* orthorhombic ScNbH2 (No. 47), ε_[100] = +0.8%, uniaxial: PBE lowest zone-centre optic mode frequency (negative when imaginary) 142.0 cm^-1
* hexagonal lanthanum(III) oxide (La2O3) (No. 191), (0001) biaxial strain, ε = -1%: MACE-MPA-0 (machine-learned potential) atomic volume 22.5 A^3/atom; vs experiment: unstrained La2O3 (Ia-3): volume = 18.62 Å³/atom (diffraction)
* rhombohedral YSc2Al2N5 (No. 160), (10-10) biaxial strain, ε = +0.75%: PBE atomic volume 11.0 A^3/atom
* hexagonal Mo3ReS6Se2 (No. 187), +1.5% strain along [1-100], no Poisson relaxation: PBE+D3(BJ) computed VBM–CBM gap 0.00 eV
* orthorhombic Ca2SnSb (No. 38), (010) biaxial strain, ε = +2.4%: revTPSS average DOS within approximately ±0.2 eV of the Fermi level 0.596 states/eV per atom, Fermi velocity averaged over the Fermi surface 4.945 10⁵ m/s
* ScSbSe2Te, sheet, +2% biaxial strain in its plane: rSCAN (remark: doubtful) ionization energy 6.38 eV
* PdSn4 (Ccce): r2SCAN average DOS within approximately ±0.2 eV of the Fermi level 0.322 states/eV per atom
* trigonal LiInSeTe (No. 156): AM05 computed lowest direct bandgap 0.506 eV
* hexagonal Li2MgSb (No. 194): PW91 (remark: doubtful: the cell is unstable against strain in DFT) elastic stiffness coefficient c11 24.33 GPa, elastic stiffness coefficient c12 49.68 GPa, elastic stiffness coefficient c13 8.03 GPa, elastic stiffness coefficient c33 55.01 GPa, elastic stiffness coefficient c44 12.25 GPa
* orthorhombic Al3P2As (No. 25): PET-OMat-S+D3(BJ) (machine-learned potential) K0 83 GPa
* hexagonal SnGe (No. 186): PW91 (remark: doubtful) average DOS within approximately ±0.2 eV of the Fermi level 0.031 states/eV per atom
* tetragonal Ga2InC2 (No. 139): MACE-MPA-0 (machine-learned potential) lowest zone-centre optic mode frequency (negative when imaginary) 59.51 cm^-1